DFT results

r2SCAN+U run on CrMn4O8 in C2/m, no. 12 finished: bulk modulus B = 102 GPa
r2SCAN run on Sn2Hf2N in P-3m1, no. 164 finished: ρ_calc = 10.00 g/cm³, cohesive energy per atom = 5.56 eV/atom, density of states at the Fermi level = 0.333 per eV per atom
r2SCAN run on Lu3Al5O12 in Ia-3d finished: ρ_calc = 6.70 g/cm³, decomposition energy ΔEd (compound minus competing phases) = -24 meV atom⁻¹, cohesive energy per atom = 6.79 eV/atom; vs experiment: density = 6.73 g/cm³ (garnet, single crystal)
r2SCAN+rVV10 run on PbBr2 (lead dibromide) in Pca21, no. 29, (010) surface finished: specific surface energy = 0.26 J/m²
r2SCAN run on Hf5Sb3 in I4/mcm finished: bulk modulus B = 125 GPa
r2SCAN run on TaIrGe in Pnma, interstitial H (remark: in a cell of 24 atoms) finished: Eb of one added H atom = -0.70 eV, effective volume of one added hydrogen atom = 2.1 Å3
r2SCAN run on PaDyO4(110) slab in Fd-3m, no. 227 finished: specific surface energy = 1.28 J/m²
r2SCAN run on NiLa4S3 in P2/c, no. 13 finished: net magnetization = 0.00 μB/atom
HSE06 run on ThCe2PbGe4O16 in P1, no. 1 finished: calculated Eg^dir = 2.36 eV
r2SCAN+rVV10, against HSE06's band edges run on Ge2SeS in Pmn21, interstitial H finished: donor energy level below the bottom of the conduction band = 0.66 eV, acceptor ionization energy = 0.85 eV, trap depth of the deepest defect level, relative to the nearest band edge = 0.66 eV, H⁺ interstitial formation energy at the valence band edge = 0.64 eV
PBEsol run on Co4La3Si2B2Br in I-4m2, no. 119 finished: average surface energy of the equilibrium crystal shape = 0.83 J/m², Wulff area fraction of the main facet family = 60 %, flatness of the equilibrium crystal shape = 3.18, elongation of the Wulff shape = 1, Wulff crystal sphericity = 0.74, ΔEf (5 nm particle) = -0.611 eV/atom
r2SCAN run on Pt2Cr3N2 in P-3m1, no. 164 finished: calculated VBM–CBM gap = 0.00 eV
r2SCAN run on WLa6N8 in Fm-3m, no. 225 finished: ρ_calc = 7.01 g/cm³, decomposition energy ΔEd (compound minus competing phases) = 170 meV atom⁻¹, cohesive energy per atom = 5.98 eV/atom
G0W0@r2SCAN run on β-bismuth trioxide, start: r²SCAN, carriers: electrons finished: electron effective mass m* from single-shot GW along the axis of smallest mass = 0.35 m_0, me* (G0W0, heaviest direction) = 0.42 m_0, assured conduction-band density of states effective mass in the G0W0 approximation = 0.36 m_0, G₀W₀ conduction-band complexity factor = 1, assured Fermi surface complexity factor for electrons from G0W0 = 1
r2SCAN run on Ru4CuPb3O14(11-20) slab in R-3m, no. 166 finished: specific surface energy = 1.06 J/m²
r2SCAN+U run on W2Bi4TeO15 in P1, no. 1 finished: net magnetization = 0.00 μB/atom
LDA against the same mixture run on LaI2Cl in Cmcm, no. 63, compare: mixture finished: E(compound) − E(competing-phase mixture) in DFT-LDA = 19 meV atom⁻¹
r2SCAN run on CuVS3 in C2221, neutral Cu vacancy finished: total magnetic moment difference (cell with one vacancy minus perfect cell) = 0.92 μ_B
r2SCAN+U run on W4Na15O20 in P-1, no. 2 finished: ρ_calc = 4.83 g/cm³
r2SCAN run on TiP-type zirconium monophosphide(10-10) slab finished: specific surface energy = 1.37 J/m²
RPBE run on InPt2Lu in P63/mmc, no. 194, compare: mixture finished: GGA-RPBE atomic volume = 20.59 A^3/atom, RPBE formation energy = -0.920 eV/atom
HSE06 run on Ca5O4S in R-3m, no. 166 finished: calculated VBM–CBM gap = 2.95 eV
r2SCAN+rVV10 run on Sn3Al2Zn3As8 in I-43m, no. 217 finished: bulk modulus B = 66 GPa
r2SCAN+rVV10 run on AlNaSi in P4/nmm, no. 129 finished: V/N = 20.4 A^3/atom; vs experiment: volume = 21.03 Å³/atom (diffraction)